crystal & symmetry & system & experiment & method & remark & result \\
\hline
orthorhombic InNbTe4 & No. 74 & - & - & GGA-PBEsol & - & formation energy -0.2 eV per atom \\
rhombohedral CuI4Na3 & No. 166 & - & - & PBE0+D3(BJ)-ATM & - & computed band gap 4.0 eV \\
ScInNb2O8 & P2 & +4.5% shear strain between [001] and [010] & - & MACE-MPA-0 (machine-learned potential) & - & energy relative to the unstrained cell 4.656 meV/atom; shear stress 2.650 GPa \\
trigonal InN3Sc2 & No. 164 & under biaxial strain of +3% in the (0001) plane, other dimensions fixed & - & DFT-LDA & - & static dielectric constant 63 \\
monoclinic AgCu2Sn & No. 6 & - & - & TPSS & - & density of states within about 0.2 eV of the Fermi level 0.250 states/eV per atom \\
orthorhombic AgCrO3Rb & No. 62 & - & - & r2SCAN meta-GGA & - & net magnetic moment 0.3 μB per atom \\
rhombohedral SSe5Zn6 & No. 146 & - & - & GGA-PBEsol & - & formation energy -0.7 eV per atom \\
monoclinic Fe2Ni & No. 12 & - & Fe2Ni (alloy, Fm-3m): Debye temperature 372.7 K (from elastic constants, from ultrasonic elastic constants at 298 K) & PET-OMat-S (machine-learned potential) & doubtful: it relaxed to a cell whose proportions differ from the given one's by over 8% & elastic Debye temperature 353.1 K \\
orthorhombic AgCoCu & No. 44 & under 9 GPa & - & GGA-PBEsol & - & net magnetic moment 0.5 μB per atom \\
LiAuRe2O8 & I-4 & - & - & r2SCAN meta-GGA & - & formation energy -1.5 eV per atom \\
rhombohedral In4NPSb2 & No. 160 & - & - & GGA-PBEsol & - & lattice constant a 4.195 Å; lattice constant c 42.42 Å; density 5.760 g/cm³; mean distance to the nearest neighbour 2.506 Å \\
rhombohedral Mg3O7Zn4 & No. 160 & R3m ordered phase, 29% dissimilar pairs & - & MACE-MPA-0 (machine-learned potential) & - & shear modulus (Hill average) 44.96 GPa; Young's modulus (Hill average) 120.3 GPa; elastic constant C11 203.1 GPa; elastic constant C12 92.91 GPa; elastic constant C13 76.41 GPa; elastic constant C33 215.8 GPa \\
tetragonal gallium tantalate & No. 141 & same cell size and shape as AlTaO4 & - & PET-OMAD-S (machine-learned potential) & without LO-TO splitting & highest zone-center phonon frequency 980 cm⁻¹ \\
trigonal CdHgTe2 & No. 156 & uniaxial ε_[11-20] = +1%, ε_⊥ = 0 & - & PET-OMAD-S (machine-learned potential) & - & lowest optical phonon at the zone centre (negative if imaginary) 19.77 cm⁻¹ \\
monoclinic Al6CuNi4Pt & No. 6 & +0.5% [010] uniaxial strain & - & r2SCAN meta-GGA & - & density of states within about 0.4 eV of the Fermi level 0.311 states/eV per atom \\
BaSrPt2As2 & P-3m1 & -3% uniaxial strain along [11-20], other dimensions held & - & GGA-PBEsol & - & mean distance to the nearest neighbour 2.722 Å; shortest distance from Pt to its first shell of neighbours 2.426 Å; longest distance from Pt to its first shell of neighbours 2.437 Å \\
orthorhombic CoMnNiPt & No. 25 & biaxial ε_∥ = +1%, (100) plane & - & GGA-PBE & - & net magnetic moment 1.5 μB per atom \\
tetragonal zirconium titanate & No. 119 & biaxial ε_∥ = -1.6%, (001) plane & - & GGA-PBE & - & volume 13 Å³ per atom \\
hexagonal La2N2S2Sn & No. 187 & under 1 GPa & - & GGA-PBEsol & - & volume 20 Å³ per atom \\
antifluorite Na2S & Fm-3m & +1% biaxial strain in the (001) plane, other dimensions held & - & DFT-LDA & - & computed smallest direct gap 2.146 eV \\
trigonal BiGeSb3Te7 & No. 156 & - & - & WC & - & computed band gap 0.2 eV \\
SSe3W2 & - & two-dimensional (2D) nanosheet, uniaxial strain of +1% in the sheet plane, transverse to the shortest primitive vector & - & GGA-PBEsol & doubtful & electron affinity 3.6 eV \\
orthorhombic Mo2Se3Te & No. 25 & biaxial ε_∥ = -0.75%, (010) plane & - & PBE+D3(BJ) & - & volume 21 Å³ per atom \\
orthorhombic Al2SSe & No. 31 & - & - & SevenNet-0 (machine-learned potential) & doubtful: it relaxed to a cell whose proportions differ from the given one's by over 8% & volume 25 Å³ per atom \\